PtNiGeSi in Pm, +3% (100) biaxial strain; r2SCAN+rVV10; density of states within about 0.2 eV of the Fermi level 0.289 states/eV per atom
Mg2Pb3Se5 in I4/mmm; HSE03; computed band gap 1.03 eV
Cu3V2CoO6 in C2; r²SCAN; largest spin moment on one atom 2.640 μB
CoNiTi2O6 in R3, +1.5% axial strain in the [0001] direction; LAK; density of states within about 0.2 eV of the Fermi level 0.693 states/eV per atom; spin polarisation near the Fermi level -100 %; largest spin moment on one atom 2.666 μB
Li2H6SeSO10 in P1, +1.6% equibiaxial strain in (010), other strain components zero; HSEsol; computed smallest direct gap 6.022 eV
zirconium dioxide (ZrO2) in P42/nmc; vdW-DF-cx; mean electron effective mass 0.76 electron masses
Nb2CSi in Pmmn, at the lattice parameters of Hf2CSi; GGA-PBE; density of states within about 0.2 eV of the Fermi level 0.563 states/eV per atom
ScInGa2O6 in P3m1, +1% (0001) biaxial strain; r2SCAN0; computed band gap 4.63 eV
CoFe in Pm-3m; GGA-PBEsol (remark: doubtful); mean Fermi velocity 3.351 10⁵ m/s
CdZnS2 in P3m1; B3LYP; computed smallest direct gap 2.749 eV
Ni3Fe in R-3m, -3.6% [0001] uniaxial strain, lateral dimensions fixed; PET-OMat-S (machine-learned potential); energy relative to the unstrained cell 14.56 meV/atom; uniaxial stress, positive in tension -9.765 GPa
lead(II) fluoride (PbF2) in Fm-3m, +2.4% (001) biaxial strain; PET-OMAD-S (machine-learned potential); volume 17.5 Å³ per atom [experimental value: unstrained PbF2 (Fm-3m): volume 17.46 Å³/atom (diffraction)]
HfTi3Si4 in Pmm2; PET-OMAD-S (machine-learned potential); volume 15.1 Å³ per atom
normal spinel manganese gallate; SevenNet-l3i5 (machine-learned potential) (remark: not the ground state); shear modulus (Hill average) 50.12 GPa; Young's modulus (Hill average) 136.6 GPa; elastic constant C11 203.5 GPa; elastic constant C12 147.8 GPa; elastic constant C44 74.24 GPa; Poisson's ratio (Hill average) 0.363
CdHgTe2 in P-6m2; RPBE; mean Fermi velocity 2.736 10⁵ m/s
Pt4Co2Ge3 in Amm2; optB88-vdW; density of states within about 0.2 eV of the Fermi level 0.704 states/eV per atom; spin polarisation near the Fermi level -39.38 %; largest spin moment on one atom 0.694 μB
BaSnO2Te in P4/mmm; GGA-PBEsol; volume 21.8 Å³ per atom
AlCoPtNi in Pmmm, +1% axial strain in the [001] direction; DFT-LDA; density of states within about 0.2 eV of the Fermi level 1.119 states/eV per atom; mean Fermi velocity 2.304 10⁵ m/s; spin polarisation near the Fermi level -47.43 %; largest spin moment on one atom 1.119 μB
Hg2Sb2Te5 in P-3m1, +2% equibiaxial strain in (0001), other strain components zero; DFT-LDA; computed band gap 0.00 eV
SrCa3Mn2O8 in P4mm; PBE+U; formation energy -2.73 eV per atom
SrSnS2 in P21/c; DFT-LDA (remark: doubtful); mean electron effective mass 0.31 electron masses
Fe3CoMnNi in P4mm, [001], [110] shear strain component = +3.6%; DFT-LDA (remark: doubtful); net magnetic moment 0.54 μB per atom
ZrVS4 in Pc, FM state; B3LYP; net magnetic moment 0.17 μB per atom
Ga4TeSe2S in R3m; DFT-LDA; elastic constant C13 13.19 GPa; elastic constant C33 31.94 GPa; elastic constant C44 11.25 GPa; Poisson's ratio (Hill average) 0.238
TaNbP2 in P3m1; LAK (remark: doubtful); density of states within about 0.2 eV of the Fermi level 0.435 states/eV per atom
NaNbSeS in P-6m2; DFT-LDA; lattice constant a 3.409 Å; lattice constant c 14.36 Å; density 5.217 g/cm³; mean distance to the nearest neighbour 2.585 Å; shortest distance from Na to its first shell of neighbours 2.765 Å; longest distance from Na to its first shell of neighbours 2.857 Å
perovskite potassium nickel trifluoride; PET-OMat-S (machine-learned potential) (remark: not the ground state); volume 13.5 Å³ per atom
hafnium silicate (HfSiO4) in P-421m, at the lattice parameters of HfTiO4; PBE0; computed band gap 5.15 eV [experimental value: unstrained HfSiO4 (amorphous): band gap 6.0 eV]
SnBi2Sb2Te7 in P3m1, +2.4% (0001) biaxial strain; DFT-LDA (remark: doubtful: the gap is so narrow that the bands may be crossed or inverted); computed band gap 0.04 eV
PdIn in Pm-3m, -1.5% uniaxial strain along [001], other dimensions held; PET-MAD-S 1.6 (machine-learned potential); energy relative to the unstrained cell 1.604 meV/atom; uniaxial stress, positive in tension -1.954 GPa
GeSi3O8 in P321, P321 order with 50% unlike pairs; SevenNet-l3i5 (machine-learned potential); volume 16.7 Å³ per atom
GaSc3O6 in R3; SevenNet-l3i5 (machine-learned potential); formation energy -3.07 eV per atom